We ran SOGGA on tetragonal MoRh₄Pt₄(100) surface (I4/mmm, tetragonal) (8.2 Å film) and found that its DOS near E_F (about ±0.2 eV) is 1.597 states/eV per atom.

We ran PBEsol+DMFT on Ti incorporated on the Cr sublattice (TiCr) in tetragonal PdCr₂Te₄ (I4₁/amd, tetragonal) (1 in 8) and found that its highest long-lived on-site d-electron moment in the paramagnetic (PM) phase is 3.218 μB and its max. d-shell μ_inst is 3.460 μB.

When orthorhombic Ag₅AuSn₂ (Amm2, orthorhombic) is calculated with r2SCAN meta-GGA, the mean atomic volume is 19 A^3/atom.

When WC-type TaN is calculated with SevenNet-0 (machine-learned potential), the mean atomic volume is 11 A^3/atom. In the lab, TaN (P-6m2) shows a volume of 10.78 Å³/atom (diffraction).

We ran HSE06 hybrid DFT on the (100) surface of Cs2HfCl4Br2 (C2/m) (12.7 Å film) and found that its ionization energy is 7.0 eV.

When monoclinic TiTa₂W₂Mo₄ (C2/m, monoclinic) is calculated with r2SCAN meta-GGA, the a-axis lattice constant is 13.58 Å, the b is 3.177 Å, the lattice parameter c is 7.099 Å, the mass per unit volume is 13.26 g/cc, the mean distance to the closest neighbouring atom is 2.709 Å and the conventional unit cell angle β is 108.3 deg.

We ran HSE06+D3(BJ) on Ge substituting for Bi in HBiSe2O6 (Cmc21) (1 in 4) and found that its calculated maximum bandgap in the neighbourhood of the Fermi energy is 2.346 eV and its calculated HOMO-LUMO gap is 0.000 eV.

When a freestanding sheet of monoclinic Pt₃TaTeSe₇ (Pm, monoclinic) (2 layers) is calculated with r2SCAN+D3(BJ), the cleavage energy E_cl is 0.4 J/m2.

When tetragonal Pd₈Cu(110) surface (I4/mmm, tetragonal) (5.8 Å film) is calculated with DFT-LDA (remark: doubtful: it includes the strain energy of another functional's geometry), the surface energy σ is 2.2 J/m2.

When Sn incorporated on the Se sublattice (SnSe) in wurtzite CdSe (1 in 18) is calculated with DFT (PBEsol), the energy of substitution is 3.3 eV.

We ran HISS on the (11-20) surface of BaMgBiH (P3m1) (7.2 Å film) and found that its ionization energy is 4.6 eV.

When Nb substituting for Ta in Ba3Ta2O7 (I4/mmm) (1 in 4) is calculated with HSE06 hybrid DFT, the DOS near E_F (about ±0.4 eV) is 0.213 states/eV per atom.

When tetragonal Ca₅AuZn₄(110) surface (P4/mmm, tetragonal) (7.6 Å film) is calculated with r2SCAN meta-GGA, the surface energy σ is 0.7 J/m2.

We ran DFT-LDA on the (100) surface of MgCd2S2Se (Imm2) (10.4 Å film) and found that its calculated E_gap is 1.7 eV.

When the neutral Ge vacancy (VGe) (site 8 of 10) in trigonal Sn₅Ge₁₀Si (P3m1, trigonal) (48-atom cell, from the pure elements) is calculated with DFT (PBEsol), the defect formation enthalpy ΔH_f is 1.1 eV.

When tetragonal YZrAs(100) surface (P4/nmm, tetragonal) (6.1 Å film) is calculated with AM05, the electron work function is 2.9 eV.